Task: estimate the CHGNet 0.3.0 (machine-learned potential) result for TaNbC₂ [P6̄, #174] ((0001) in-plane biaxial strain of -0.8%).
Answer: E_strained − E_unstrained 2.325 meV/atom and avg. in-plane stress (+ = tension) -4.046 GPa

Task: estimate the PBE+SOC result for Ge₂SSe [R3̄m, #166] (remark: doubtful: the gap is so narrow that the bands may be crossed or inverted).
Answer: calculated minimum direct energy gap 0.057 eV
In experiments on Ge2SSe (alloy, Pnma), the smallest direct gap is 1.38 eV (polarised absorption and photoreflectance).

Q: What does PBE give for TiTaN2 [P4/mmm]?
A: The cell volume per atom is 10.2 Å³ per atom.

Q: What does GFN1-xTB (tight binding) give for NbSSe [P3̄m1, #164]?
A: The density of states N(E) averaged over approximately EF ± 0.2 eV is 1.517 states/eV per atom.

Q: What does PBE give for ZrTaCN [R3m, #160] ((0001) in-plane biaxial strain of +3%)?
A: The cell volume per atom is 12.2 Å³ per atom.

Q: What does PBEsol give for CoAg2Cu [P2/m] (+0.8% biaxial strain in the (010) plane)?
A: The unit-cell parameter a is 4.718 angstrom, the unit cell dimension b is 2.646 angstrom, the c is 4.807 angstrom, the density is 9.969 g/cm^3, the average nearest-neighbour interatomic distance is 2.646 angstrom and the minimum distance from Co to its nearest neighbors is 2.646 angstrom.

Task: estimate the r2SCAN result for LaBeSbO [P4/nmm, #129].
Answer: directionally averaged hole effective mass (harmonic mean) 0.286 m_0

Task: estimate the PBEsol result for MnP-type FeP [Pnma].
Answer: cell volume per atom 11.0 Å³ per atom
Measurements on FeP (Pnma) find a volume of 11.80 Å³/atom (diffraction).

Task: estimate the GFN1-xTB (tight binding) result for IrNi₃Si₈ [R3̄m, #166] ((0001) in-plane biaxial strain of -1.2%).
Answer: E_strained − E_unstrained 1.734 meV/atom and avg. in-plane stress (+ = tension) -1.371 GPa

Q: What does PBE give for Zr₂CrRe₂B₆ [C2/c, #15]?
A: The net magnetization is 0.00 μB per atom.

Q: What does rigid-ion Morse (force field) give for SnGe₂SiO₈ [C2/m, #12] ([001] axis strained uniaxially by -1%)?
A: The E_strained − E_unstrained is 0.940 meV/atom and the σ_uniaxial (tensile > 0) is -3.115 GPa.

Q: What does PBE give for an atomically thin sheet of InTe?
A: The average in-plane Young's modulus of the sheet is 38.33 N/m.

Task: estimate the PBE+U result for SrCrFeO₄ [Cmc2₁, #36].
Answer: formation enthalpy -2.23 eV/atom

Q: What does HSE06@PBE give for HfS₂ [P4₂/nmc, #137]?
A: The calculated energy band gap is 1.63 eV.
Experiment gives HfS2 (hexagonal) a band gap of 2.0 eV (indirect).

Task: estimate the PBEsol result for HfTa₄C₅ [C2/m, #12] ([010] axis strained uniaxially by -0.8%).
Answer: cell volume per atom 11.1 Å³ per atom

Q: What does MACE-MPA-0 (machine-learned potential) give for SrLi3AuSb2 [R3m] (remark: without LO-TO splitting)?
A: The highest optical phonon frequency at Γ is 368 cm^-1.

Q: What does PBE give for rutile-type IrO₂ (remark: without LO-TO splitting)?
A: The highest optical phonon frequency at Γ is 711 cm^-1.
Measurements on it find a highest zone-centre phonon of 752 cm⁻¹ (rutile, Raman scattering).

Q: What does PBE0@PBE give for Cs2AgInCl6 double perovskite [Fm-3m] (at 1.5 GPa)?
A: The calculated minimum direct energy gap is 3.076 eV.

Task: estimate the GFN1-xTB (tight binding) result for MoSSe [P3m1] (-0.75% biaxial strain in the (0001) plane) (remark: doubtful: it relaxed to a cell whose proportions differ from the given one's by over 8%).
Answer: CBM effective mass 0.81 m_0

Task: estimate the SCAN result for BaSrHfTiO₆ [F4̄3m, #216] (remark: doubtful).
Answer: directionally averaged hole effective mass (harmonic mean) 1.216 m_0

Task: estimate the PBE result for Al₈P₅As₃ [Pm, #6].
Answer: calculated energy band gap 1.74 eV

Q: What does PBE give for Ru₂CoNiSi₈ [R3m, #160]?
A: The unit-cell parameter a is 3.831 angstrom, the c is 39.91 angstrom, the density is 5.346 g/cm^3 and the average nearest-neighbour interatomic distance is 2.367 angstrom.

Task: estimate the vdW-DF-cx result for Rh₂Sb [Fm3̄m, #225].
Answer: elastic modulus C44 41.83 GPa, Poisson's ratio from the Hill-averaged bulk and shear moduli 0.372, aggregate compressional wave velocity VP 4.756 km s⁻¹, transverse acoustic velocity vT in polycrystalline form 2.146 km s⁻¹ and Debye temperature from elastic wave velocities 273.4 K

Q: What does revTPSS give for cubic double perovskite Sr₂CrReO₆ (remark: doubtful)?
A: The density of states N(E) averaged over approximately EF ± 0.2 eV is 0.249 states/eV per atom, the electron spin polarization in an energy window around EF is -100 % and the maximum atom-resolved spin moment is 2.393 μ_B.

Task: estimate the PET-OMAD-S (machine-learned potential) result for an atomically thin sheet of ReMoSe₄.
Answer: formation enthalpy -0.44 eV/atom

Task: estimate the AM05 result for matlockite-type BaFCl (uniaxial strain ∥ [110]: +1%, transverse dimensions constant).
Answer: calculated energy band gap 5.43 eV

Q: What does MACE-MPA-0 (machine-learned potential) give for CdMnSe₂ [R3̄m, #166]?
A: The incompressibility is 64 GPa.

Q: What does rev-vdW-DF2 give for GeBi₂Sb₂Te₇ [P3m1, #156]?
A: The formation enthalpy is -0.16 eV/atom.

Task: estimate the r2SCAN+D3(BJ)+SOC result for Ta₃WC₄ [Pm3̄m, #221].
Answer: density of states N(E) averaged over approximately EF ± 0.2 eV 0.336 states/eV per atom, Hill-averaged shear modulus GH 242.2 GPa, Young's modulus E in the Hill approximation 592.6 GPa, elastic modulus C11 822.9 GPa, elastic modulus C12 124.0 GPa and elastic modulus C44 188.8 GPa

Task: estimate the WC result for an atomically thin sheet of Bi₂Te₂Se (+3% in-plane biaxial strain).
Answer: CBM effective mass 0.08 m_0

Q: What does LDA give for Mg₂GaAl₃O₈ [Cm, #8] (remark: doubtful: it includes the strain energy of another functional's geometry)?
A: The formation enthalpy is -2.92 eV/atom.

Task: estimate the PBE result for Ag₂InN₂I [I4̄m2, #119] ((001) in-plane biaxial strain of +0.5%).
Answer: density of states N(E) averaged over approximately EF ± 0.2 eV 0.330 states/eV per atom